{"formula": "B1 SrTe", "xc": "RPBE", "theoretical energy gap [eV]": 1.99, "measured": "smallest direct gap = 3.6 eV (optical spectroscopy)"}
{"formula": "triclinic KSbSe2", "sg": "P-1", "case": "geometry optimized at the r²SCAN+rVV10 level", "xc": "an optimally tuned hybrid with spin-orbit coupling", "theoretical energy gap [eV]": 2.41}
{"formula": "cubic FeCr2O4", "sg": "Fd-3m", "xc": "DFT (LDA)", "theoretical energy gap [eV]": 0.00, "measured": "FeCr2O4 (Fddd): band gap = 2.5 eV (single crystal, 10 K, optical conductivity onset from reflectivity)"}
{"formula": "orthorhombic Li2CdGeS4", "sg": "Pmn2_1", "case": "structure from r2SCAN relaxation", "xc": "HLE17", "theoretical energy gap [eV]": 3.05, "measured": "band gap = 3.1 eV (powder, diffuse reflectance)"}
{"formula": "stephanite (Ag5SbS4)", "xc": "HSE06, corrected for spin-orbit coupling", "theoretical energy gap [eV]": 1.53, "measured": "band gap = 1.62 eV (stephanite, powder, diffuse reflectance spectroscopy)"}
{"formula": "orthorhombic Ag2WO4", "sg": "Pnn2", "case": "geometry optimized with HSE06", "xc": "an optimally tuned hybrid with spin-orbit coupling", "theoretical energy gap [eV]": 4.69, "measured": "optical gap = 3.22 eV (at an unstated temperature, on a commercial sample)"}
{"formula": "orthorhombic Sm4GaSbS9", "sg": "Aea2", "xc": "DFT-HSE06", "remark": "4f levels left out", "theoretical energy gap [eV]": 3.08, "measured": "band gap = 2.23 eV (orthorhombic)"}
{"formula": "6H-perovskite Ba3MgSb2O9", "xc": "HSE06+D3", "theoretical energy gap [eV]": 5.20}
{"formula": "B3 MgS", "case": "structure from r2SCAN relaxation", "xc": "G0W0 from r2SCAN", "theoretical energy gap [eV]": 5.58}
{"formula": "LiGaS2", "sg": "Pna21", "xc": "r2SCAN0", "theoretical energy gap [eV]": 5.35, "measured": "band gap = 4.15 eV"}
{"formula": "zinc-blende MnS", "xc": "LAK", "theoretical energy gap [eV]": 2.57}
{"formula": "TlCr5Se8", "sg": "C2/m", "xc": "DFT-HSE06", "theoretical energy gap [eV]": 0.92}